DFT results

* Ti48AlC8O16 [P31m], treated as non-magnetic: r2SCAN volume 12 Å³/atom
* Cu7Be [P4/mmm]: r2SCAN D_calc 8.58 g/cm^3, decomposition energy (negative if stable) 10 meV per atom, atomisation energy per atom 3.90 eV atom⁻¹, Fermi-level density of states 0.30 per eV per atom
* YGe2 [Cmmm], Bi at infinite dilution: r2SCAN enthalpy of dissolution per Bi atom 0.03 eV, bismuth solution energy E_sol at saturation 0.23 eV, misfit volume of Bi 11.8 Å³
* Zn6GeSi2Se12 [I-42m], (101) surface: r2SCAN surface energy σ 0.4 J/m2
* Y5Ge3 [P63/mcm]: r2SCAN+rVV10 enthalpy of formation -0.9 eV atom⁻¹ [measured: formation enthalpy = -718.4 kJ/mol (298.15 K)]
* PbZn7(O2)8 [R-3]: r2SCANh enthalpy of formation -0.8 eV atom⁻¹
* V4InGaC2 [P-6m2], (0001) surface: r2SCAN WF 4.4 eV
* Zn2V2O7 [P-1], treated as non-magnetic: r2SCAN enthalpy of formation -2.2 eV atom⁻¹
* Hg24Cd7TiSe32 [Cm]: r2SCAN+rVV10 (remark: the magnetic order is undecided) maximum on-site magnetic moment 1.04 μB, saturation magnetisation μ_0M_s 0.01 T, magnitude of the spin polarisation of the Fermi-level density of states 76 %, energy advantage of parallel spin alignment over the best alternative arrangement 0.0 meV per magnetic atom
* Ga2Si2O7 [C2/c]: HSE06 computed smallest valence-to-conduction band separation at the same k-point 5.94 eV, computed E_g (with SOC) 5.94 eV
* Ti2AsTe2 [R-3m]: optB86b-vdW enthalpy of formation -0.8 eV atom⁻¹
* Eu7Er8TiTe16 [R-3m]: r2SCAN+rVV10 (remark: 4f moments left out) maximum on-site magnetic moment 6.90 μB, saturation magnetisation μ_0M_s 0.11 T, magnitude of the spin polarisation of the Fermi-level density of states 0.00 %, energy advantage of parallel spin alignment over the best alternative arrangement -8 meV per magnetic atom
* Sc2Ti2N3 [R-3m]: r2SCAN G 129 GPa, Young's modulus of elasticity 319 GPa
* ZnSbO2Cl [P21/m]: HSE06 computed E_gap 3.9 eV
* Ti2Ga5 [Cmcm]: r2SCAN volume 16 Å³/atom
* BaB2Se6 [Cmce]: r2SCAN+rVV10 magnetic moment 0.0 Bohr magnetons per atom